Simulation summary

perovskite cadmium metastannate, Ga substitutional on Sn (Ga_{Sn}), substituted fraction x = 1/8 / r2SCAN / net spin moment of the cell: 0.998 μB / largest spin moment on one atom: 0.126 μB
Ti4Mo in P21/m / r2SCAN+SOC / theoretical band gap: 0.00 eV
(100) YInSe3 surface in P2_1/m, #11, t_film = 13.9 Å / HLE16 / electron affinity: 4.94 eV
BaScAs in P4/nmm, #129 / BEEF-vdW (remark: doubtful: it includes the strain energy of another functional's geometry) / formation energy: -0.92 eV/atom
(010) La2PtPd2 surface in Immm, #71, t_film = 13.3 Å / LDA / work function: 3.81 eV
HfTi2N2 in Immm, #71 / PET-OMAD-S (machine-learned potential) / lowest optical phonon at the zone centre (negative if imaginary): 161.2 cm⁻¹
Hf2Pd9Sn in P4/mmm, #123, Au substitutional on Pd (Au_{Pd}) (site 1 of 4), substituted fraction x = 1/18 / PBEsol / substitution energy: 0.75 eV
BaMgBiH in P3m1, (11-20) surface, 12.0 Å film / LDA / electron affinity: 3.17 eV
silver aluminum sulfide (AgAlS2) in P3m1, #156, Bi substitutional on Ag (Bi_{Ag}), substituted fraction x = 1/9 / GW (G₀W₀@r2SCAN) (remark: doubtful) / theoretical widest gap near the Fermi level: 0.734 eV [experiment: undoped AgAlS2 (chalcopyrite, I-42d): band gap 3.13 eV]
Ba3AuAg3 in C2/m, #12 / optB88-vdW / density of states within about 0.4 eV of the Fermi level: 0.589 states/eV per atom
scandium antimonide (ScSb) in P6_3/mmc, #194 / r2SCAN / lattice constant a: 4.160 Å / lattice constant c: 13.73 Å
Si5Ge3Sn2 in Imm2, #44, neutral antisite Ge on the Sn sublattice (Ge_{Sn}) (next to 2 Ge and 2 Si), 30-atom host supercell, chemical potentials taken from the elemental phases / PET-MAD-S 1.6 (machine-learned potential) / formation energy: -0.27 eV
Mg4SnSiO8 in C2/m, #12, neutral antisite Sn on the Mg sublattice (Sn_{Mg}) (4-fold site), 28-atom host supercell, chemical potentials taken from the elemental phases / optB88-vdW (remark: doubtful: it includes the strain energy of another functional's geometry) / formation energy: 5.12 eV
Au7AgIn2Sb2 in C2/m / r2SCAN / lattice constant a: 5.676 Å / lattice constant b: 5.677 Å / lattice constant c: 16.84 Å
PbSb2O6-type calcium metaantimonate in P-31m, #162 / PBEsol / volume: 13.3 Å³/atom [experiment: volume 13.27 Å³/atom (294 K, diffraction)]
WMoSe4 in P-6m2, #187 / r2SCAN+rVV10 / lattice constant a: 3.305 Å / lattice constant c: 13.12 Å
(11-20) CdHg2Zn2Se5 surface in R3m, #160, t_film = 4.2 Å / HSE06 / electron affinity: 3.65 eV
(111) Rb2PoBr6 surface in Fm-3m, #225, t_film = 18.7 Å / HSE06 / ionization potential: 6.99 eV
(001) IrInO4 surface in P2_1/c, #14, t_film = 7.8 Å / r2SCAN+SOC (remark: doubtful: it includes the strain energy of another functional's geometry) / surface energy: 1.52 J/m2
Fe2Co2Al7 in C2/m, (010) surface, 11.1 Å film / PBEsol / work function: 4.15 eV
SrZrPt2, (110) film, about 10 Å thick (on the ordered crystal's own axes), with La for the outermost Sr / HSE06 / density of states within about 0.2 eV of the Fermi level: 0.419 states/eV per atom
Sc3PTe in P21/m, (010) surface, 5.8 Å film / PBEsol / work function: 3.31 eV
(001) V2TiMoO8 surface in Immm, #71, t_film = 9.8 Å / HSE06 / largest spin moment on one atom: 1.556 μB
LaCo2B2 in I4/mmm, #139 / PBEsol / density of states within about 0.4 eV of the Fermi level: 0.439 states/eV per atom
(110) SrTl surface in Pm-3m, #221, t_film = 17.0 Å / PBEsol / theoretical band gap: 0.00 eV
GeSi4C2 in Cm, neutral Si vacancy (site 7 of 8), 42-atom cell, from the pure elements / r2SCAN / formation energy: 2.05 eV
KNa2AsI6 in R3, #146, neutral antisite K on the Na sublattice (K_{Na}) (site 2 of 2), 40 atoms per supercell / r2SCAN / mean outward shift of the defect site's first shell of neighbours: 0.159 Å / largest shift of a host atom: 0.318 Å
SnCd2HgS4 in I-4 / r2SCAN / volume: 27.6 Å³/atom
Heusler TiCo2Si / vdW-DF2 / density of states within about 0.2 eV of the Fermi level: 0.385 states/eV per atom / mean Fermi velocity: 2.709 10⁵ m/s / spin polarisation near the Fermi level: 42.04 % / largest spin moment on one atom: 0.971 μB
In2GaP3 in R3, #146, Si substitutional on In (Si_{In}) (site 2 of 2), substituted fraction x = 1/16 / r2SCAN+rVV10 / theoretical widest gap near the Fermi level: 1.256 eV / theoretical gap between filled and empty levels: 0.000 eV
vanadium dioxide (VO2) in I4/m, #87 / HSE03 / largest spin moment on one atom: 0.882 μB
Ru6Pt in C2/m / PBEsol / formation energy: 0.07 eV/atom